{"formula": "S2Ti", "case": "sheet", "xc": "GGA-PBEsol", "E_form [eV atom⁻¹]": -1.4}
{"formula": "BaCu3Ga4", "sg": "P4/mmm", "xc": "PW91", "remark": "doubtful: it includes the strain energy of another functional's geometry", "E_form [eV atom⁻¹]": -0.2}
{"formula": "ordered Zr0.25Hf0.75C", "sg": "R-3m", "xc": "PET-MAD-S 1.6 (machine-learned potential)", "E_form [eV atom⁻¹]": -1.1}
{"formula": "Sb3ScSe2Te4", "sg": "Pm", "xc": "PBE+D3(BJ)", "E_form [eV atom⁻¹]": -0.5}
{"formula": "O2Sr", "sg": "I4/mmm", "xc": "GLLB-SC", "calculated bandgap energy [eV]": 5.6}
{"formula": "rocksalt CaO", "xc": "MS2", "mean atomic volume [Å³/atom]": 14, "expt.": "volume = 13.95 Å³/atom (298 K, diffraction)"}
{"formula": "CaSn", "sg": "Cmcm", "case": "+2% strain applied along the [001] axis", "xc": "PET-OMat-S (machine-learned potential)", "strain energy Es [meV/atom]": 1.707, "uniaxial stress σ (positive in tension) [GPa]": 0.877}
{"formula": "HfSe2Te2Zr", "case": "sheet, +2% uniaxial strain along the shortest lattice vector, other dimensions fixed", "xc": "GGA-PBE", "density of electronic states g(E) within roughly 0.2 eV on either side of the Fermi level [states/eV per atom]": 0.139, "strain energy Es [meV/atom]": 2.270, "uniaxial stress (tension positive) [N/m]": 0.818}
{"formula": "HfN", "sg": "Fm-3m", "case": "at the lattice parameters of TiN", "xc": "GGA-PBEsol", "density of electronic states g(E) within roughly 0.2 eV on either side of the Fermi level [states/eV per atom]": 0.239, "mean magnitude of the group velocity on the Fermi surface [10⁵ m/s]": 13.04}
{"formula": "ordered Hf0.25Ti0.75Si", "sg": "Pmmm", "case": "(010) biaxial strain, ε = +1.5%", "xc": "GGA-PBE", "remark": "doubtful: the k-mesh, or the interpolation on it, may be too coarse", "density of electronic states g(E) within roughly 0.2 eV on either side of the Fermi level [states/eV per atom]": 0.556}
{"formula": "CoIrPtRuSi8", "sg": "Pmm2", "case": "+2.4% (001) biaxial strain, out-of-plane dimension fixed", "xc": "PET-OMat-S (machine-learned potential)", "strain energy Es [meV/atom]": 18.15, "avg. in-plane stress (+ = tension) [GPa]": 7.619}
{"formula": "AuCl4Sc", "sg": "C2/m", "case": "under an applied pressure of 3 GPa", "xc": "PBE+D3(BJ)", "cell length a [Å]": 11.11, "b [Å]": 3.669, "lattice parameter c [Å]": 6.666, "theoretical density [g/cm3]": 4.755, "average nearest-neighbor distance ⟨dNN⟩ [Å]": 2.508, "minimum first-shell distance around Cl [Å]": 2.482}
{"formula": "NaCl-type AsB", "xc": "GGA-PBE", "density of electronic states g(E) within roughly 0.2 eV on either side of the Fermi level [states/eV per atom]": 0.394, "mean magnitude of the group velocity on the Fermi surface [10⁵ m/s]": 12.39, "energy relative to zinc blende [meV/atom]": 894.7}
{"formula": "AlGa2InO6", "sg": "Cm", "case": "(001) biaxial strain, ε = -1.6%", "xc": "GGA-PBEsol", "cell length a [Å]": 12.33, "b [Å]": 3.060, "lattice parameter c [Å]": 5.968, "theoretical density [g/cm3]": 5.708, "average nearest-neighbor distance ⟨dNN⟩ [Å]": 1.850, "minimum first-shell distance around Al [Å]": 1.766}
{"formula": "ordered W0.5Mo0.5O3", "sg": "P4mm", "case": "+0.8% strain applied along the [100] axis", "xc": "HSEsol", "calculated minimum direct band gap [eV]": 1.131}
{"formula": "Li2NbO6Ta", "sg": "R-3", "case": "+1.5% [1-100] uniaxial strain, lateral dimensions fixed", "xc": "GGA-PBE", "strain energy Es [meV/atom]": 1.707, "uniaxial stress σ (positive in tension) [GPa]": 3.828}
{"formula": "Al2InN3", "sg": "Cc", "case": "(010) biaxial strain, ε = -1.5%", "xc": "PET-MAD-S 1.6 (machine-learned potential)", "strain energy Es [meV/atom]": 5.927, "avg. in-plane stress (+ = tension) [GPa]": -5.349}
{"formula": "ReTe2", "case": "sheet", "xc": "AM05", "density of electronic states g(E) within roughly 0.2 eV on either side of the Fermi level [states/eV per atom]": 0.793}
{"formula": "AlCu2InSe4", "sg": "P-3m1", "xc": "GGA-PBE", "mean atomic volume [Å³/atom]": 25}
{"formula": "zincblende BP", "sg": "F-43m", "case": "(111) biaxial strain, ε = -1.5%", "xc": "PET-OMAD-S (machine-learned potential)", "strain energy Es [meV/atom]": 6.789, "avg. in-plane stress (+ = tension) [GPa]": -6.429}
{"formula": "Al2In4N3Sb3", "sg": "P3m1", "xc": "GGA-PBEsol", "theoretical density [g/cm3]": 5.739, "average nearest-neighbor distance ⟨dNN⟩ [Å]": 2.312, "cell length a [Å]": 3.915, "lattice parameter c [Å]": 20.07, "avg. NN distance at the N site (4 neighbors) [Å]": 2.257}
{"formula": "Au3RbS2", "sg": "C2/m", "case": "-1.5% strain applied along the [010] axis", "xc": "r²SCAN", "cell length a [Å]": 19.91, "b [Å]": 4.360, "lattice parameter c [Å]": 8.411, "theoretical density [g/cm3]": 7.375, "average nearest-neighbor distance ⟨dNN⟩ [Å]": 2.482, "minimum first-shell distance around S [Å]": 2.305}
{"formula": "Cu2O", "sg": "R-3m", "xc": "PET-OMAD-S (machine-learned potential)", "remark": "without LO-TO splitting", "maximum zone-center phonon frequency (no LO-TO splitting) [1/cm]": 705, "expt.": "Cu2O (Pn-3m): highest zone-centre phonon = 79 meV (Γ4- (Γ15-) mode)"}
{"formula": "SeTe", "sg": "P3_221", "case": "(0001) biaxial strain, ε = -1.6%", "xc": "PBE+D3(BJ)", "mean atomic volume [Å³/atom]": 27}
{"formula": "ReSSe", "sg": "R3m", "xc": "GGA-PBE", "remark": "doubtful: it includes the strain energy of another functional's geometry", "E_form [eV atom⁻¹]": -0.2}
{"formula": "Ga2InSb3", "sg": "P6_3mc", "xc": "GGA-PBE", "bulk modulus [GPa]": 41}
{"formula": "ordered Hf0.5Ti0.5Si", "sg": "Cmmm", "xc": "r²SCAN", "remark": "doubtful: it includes the strain energy of another functional's geometry", "E_form [eV atom⁻¹]": -0.5}
{"formula": "Ca2FN", "sg": "P-3m1", "xc": "LDA", "electron band mass [m_0]": 0.36}
{"formula": "FeMnNi6", "sg": "P4/mmm", "xc": "AM05", "density of electronic states g(E) within roughly 0.2 eV on either side of the Fermi level [states/eV per atom]": 0.820, "electron spin polarization in an energy window around EF [%]": -33.58, "largest local spin magnetic moment μ_spin [μ_B]": 3.181}
{"formula": "Al2Si2Sr", "sg": "P-3m1", "case": "(0001) biaxial strain, ε = -1.5%", "xc": "PBE+D3(BJ)", "density of electronic states g(E) within roughly 0.2 eV on either side of the Fermi level [states/eV per atom]": 0.102}
{"formula": "Hf2O6PbSr", "sg": "P4/mmm", "xc": "GGA-PBEsol", "E_form [eV atom⁻¹]": -3.1}
{"formula": "HfTiO4", "sg": "P21/c", "case": "+1% uniaxial strain along [100]", "xc": "GGA-PBEsol", "remark": "without LO-TO splitting", "maximum zone-center phonon frequency (no LO-TO splitting) [1/cm]": 790}